According to GGA-PBEsol, SrMg2Hf2O7 (I4/mmm, no. 139) has a calculated band gap Eg of 3.64 eV.
At the vdW-DF-C09 level, SrCu2O3 (Cmmm, no. 65) (at 5 GPa) shows a DOS near EF (about ±0.4 eV) of 0.309 states/eV per atom.
According to PET-OMAD-S (machine-learned potential), Te (R-3, no. 148) (at 0.5 GPa) has a V/N of 32.0 Å3/atom. Measurements on Te (P3121) at ambient pressure find a volume of 33.94 Å³/atom (diffraction).
At the HSE03 level, Zn3Pt6CoNi2 (C2/m, no. 12) (lattice parameters set to Mg3Pt6CoNi2 values) shows a magnetic moment per atom of 0.46 μ_B/atom.
According to r2SCAN meta-GGA, Ti4O2PSe (P-6m2, no. 187) has a V/N of 12.8 Å3/atom.
At the r2SCAN+rVV10 level, MoRu2 (C2/c) shows a DOS near EF (about ±0.2 eV) of 0.790 states/eV per atom.
According to M05-2X, BaSrAg2P2 (P-3m1) (-2.4% biaxial strain in the (0001) plane) has a calculated min. direct gap of 2.946 eV.
According to r2SCAN meta-GGA, Mo2CGe (R3m) has a bulk resistivity at room temperature of 66.5 micro-ohm cm.
According to GGA-PBEsol, In7P2As3Sb2 (R3m, no. 160) (-2.25% axial strain along [1-100] at fixed cross-section) has a lowest zone-center optical phonon frequency (negative if imaginary) of 21.21 1/cm.
At the GFN1-xTB (tight binding) level, TiN (F-43m) shows a V/N of 10.4 Å3/atom. When TiN (Fm-3m) is measured, the volume is 9.51 Å³/atom (diffraction).
At the r2SCAN meta-GGA level, Sr3Sc2Au2O5Se2 (I4/mmm, no. 139) shows a lowest zone-center optical phonon frequency (negative if imaginary) of -71.43 1/cm.
At the PET-MAD-S 1.6 (machine-learned potential) level, Ge7Si3C4 (R3m, no. 160) shows a V/N of 15.7 Å3/atom.
According to DFT-LDA, Sr2Ag2SeTeF2 (P4mm, no. 99) has a hole effective mass (harmonic mean over directions) of 0.407 m₀.
At the HSE06 hybrid DFT level, Cs2Pb2I2Cl3Br (Amm2) (+5.4% shear strain between [100] and [001]) (remark: without LO-TO splitting) shows a maximum zone-center phonon frequency (no LO-TO splitting) of 214 1/cm.
According to r2SCAN+D3(BJ), InGeS3 (C2/m, no. 12) ((001) biaxial strain, ε = -3%) has a calculated min. direct gap of 1.688 eV.
According to r2SCAN meta-GGA, ZrZnSn2 (P4/mmm, no. 123) (at 1.5 GPa) (remark: without LO-TO splitting) has a maximum zone-center phonon frequency (no LO-TO splitting) of 188 1/cm.